Calculated properties

- wurtz-stannite Cu₂MgSiSe₄, uniaxial strain ε = -4.5% along [100]: DFT-PBEsol cell volume per atom 21.3 Å³ per atom [experiment: unstrained Cu2MgSiSe4 (Pmn21): volume = 21.98 Å³/atom (293 K, diffraction)]
- MoS₂ (molybdenum disulfide), isolated sheet, +2% uniaxial strain along the shortest lattice vector: DFT-HSE06 ionization potential (IP) 6.34 eV